First-principles data

compound & space group & system & functional & remark & result & lab value \\
\hline
ScInN$_{2}$ & #141 & - & TASK & - & calculated energy gap 2.29 eV & - \\
Na2MgSiSe4 & I-42m & on the lattice of Na2CdSiSe4 & DFT (PBEsol) & - & ε(0) 13.9 & - \\
MgCd2Zn4O7 & Cm & +1% biaxial strain in the (001) plane, other dimensions held & r2SCAN+SOC & - & calculated minimum direct band gap 1.348 eV & - \\
In$_{3}$GaP$_{4}$ & #156 & - & DFT-LDA & - & calculated energy gap 0.40 eV & In0.75Ga0.25P (P63mc): band gap 1.6 eV (nanostructure, 10 K, photoluminescence assigned to band-to-band emission) \\
Nb$_{5}$Mo & #65 & - & DFT (r2SCAN) & - & mean atomic volume 17.6 Å3/atom & - \\
Mo2SSe2Te & Pm & - & SevenNet-l3i5+D3(BJ) (machine-learned potential) & - & E$_{f}$ -0.64 eV per atom & - \\
Ti$_{3}$Co$_{2}$In$_{3}$ & #189 & - & DFT (r2SCAN) & - & frequency of the lowest Γ-point optical mode (negative values denote imaginary frequencies) 90.41 cm-1 & - \\
ZnPb3S3Se & R3m & - & DFT (PBEsol) & - & frequency of the lowest Γ-point optical mode (negative values denote imaginary frequencies) 32.40 cm-1 & - \\
Cd2Be2STe3 & P3m1 & - & PET-MAD-S 1.6 (machine-learned potential) & without LO-TO splitting & highest optical phonon frequency at Γ 509 cm-1 & - \\
AgSnF$_{6}$ & #2 & biaxial ε$_{∥}$ = -1.5%, (001) plane & PET-OMAD-S (machine-learned potential) & - & frequency of the lowest Γ-point optical mode (negative values denote imaginary frequencies) 78.71 cm-1 & - \\
Y$_{2}$O$_{3}$ & #60 & - & DFT (r2SCAN) & without LO-TO splitting & highest optical phonon frequency at Γ 574 cm-1 & Y2O3 (Ia-3): highest zone-centre phonon 592 cm⁻¹ (powder, Raman) \\
ZrIr$_{2}$Zn & #123 & +1.5% biaxial strain parallel to (110), zero out-of-plane strain & WC & - & near-Fermi-level density of states (DOS, window half-width ≈ 0.2 eV) 0.238 states/eV per atom; avg. Fermi velocity v$_{F}$ 5.596 10⁵ m/s & - \\
In4NSbPAs & Cm & +0.75% uniaxial strain along [010] & optB88-vdW & - & mean atomic volume 26.6 Å3/atom & - \\
HfO$_{2}$ & #31 & - & DFT-LDA & doubtful: the k-points may have missed a band edge, or a crossing of bands & calculated minimum direct band gap 3.957 eV & HfO2 (phase not stated): smallest direct gap 5.9 eV \\
Na4LiI5 & Immm & - & DFT (PBEsol) & - & electron band mass 0.26 m₀ & - \\
BaAuZn2 & R-3m & - & MACE-MPA-0 (machine-learned potential) & - & C$_{44}$ 12.59 GPa; ν$_{VRH}$ 0.320; longitudinal wave speed c$_{L}$ in a polycrystal 2.863 km s⁻¹; S-wave velocity of the polycrystalline material 1.473 km s⁻¹; θ$_{D}$^el 165.9 K & - \\
Zr$_{2}$MoAu & #123 & - & PET-MAD-S 1.6 (machine-learned potential) & - & modulus of rigidity (Hill average) 46.09 GPa; Young's modulus (Voigt–Reuss–Hill average) 122.5 GPa; C$_{11}$ 186.4 GPa; C$_{12}$ 105.5 GPa; C$_{13}$ 80.51 GPa; C$_{33}$ 174.8 GPa & - \\
MgBeGe$_{2}$P$_{4}$ & #82 & - & DFT (PBEsol) & - & harmonic mean of the directional hole effective masses 0.286 m₀; modulus of rigidity (Hill average) 42.61 GPa; Young's modulus (Voigt–Reuss–Hill average) 108.1 GPa; C$_{11}$ 115.5 GPa; C$_{12}$ 57.11 GPa & - \\
In$_{4}$AlN$_{5}$ & #160 & -1.5% strain applied along the [1-100] axis & DFT (r2SCAN) & without LO-TO splitting & highest optical phonon frequency at Γ 765 cm-1 & - \\
MgZn$_{2}$In$_{2}$O$_{6}$ & #160 & - & DFT (r2SCAN) & - & mean atomic volume 12.7 Å3/atom & - \\
In$_{3}$GaS$_{2}$Te$_{4}$ & #1 & - & DFT (PBEsol) & - & bulk modulus 21 GPa & - \\
BaSrHgP$_{2}$ & #36 & - & PBEsol+D3(BJ) & - & mean atomic volume 26.0 Å3/atom & - \\
WNi$_{2}$Au & #123 & - & DFT (PBEsol) & - & θ$_{D}$^el 323.6 K & - \\
KTe & #55 & - & DFT (r2SCAN) & - & bulk modulus 16 GPa & - \\
ScInGa$_{2}$N$_{4}$ & #10 & - & PET-MAD-S 1.6+D3(BJ) (machine-learned potential) & - & mean atomic volume 10.5 Å3/atom & - \\
MgCu$_{2}$GeTe$_{2}$Se$_{2}$ & #42 & - & HISS & doubtful & electron band mass 0.34 m₀ & - \\
LaZrBiO6 & P312 & - & WC & - & mean atomic volume 15.1 Å3/atom & - \\
Ti$_{2}$VSi$_{3}$ & #38 & biaxial ε$_{∥}$ = -1.6%, (100) plane & DFT-LDA & - & near-Fermi-level density of states (DOS, window half-width ≈ 0.2 eV) 0.612 states/eV per atom & - \\
SiGe & #156 & biaxial ε$_{∥}$ = +4.5%, (0001) plane & DFT (PBEsol) & - & strain energy 47.69 meV atom⁻¹; average in-plane normal stress (+ tensile, − compressive) 7.228 GPa & - \\
Ga$_{9}$NAs$_{8}$ & #157 & +2.4% biaxial strain parallel to (10-10), zero out-of-plane strain & PET-MAD-S 1.6+D3(BJ) (machine-learned potential) & - & frequency of the lowest Γ-point optical mode (negative values denote imaginary frequencies) 60.44 cm-1 & - \\
Ni2Ga2Ge & C2/m & - & SOGGA & - & calculated energy gap 0.00 eV & - \\
AuB3 & P-6m2 & on the lattice of IrB3 & hybrid DFT (HSE06) & - & near-Fermi-level density of states (DOS, window half-width ≈ 0.2 eV) 0.052 states/eV per atom & - \\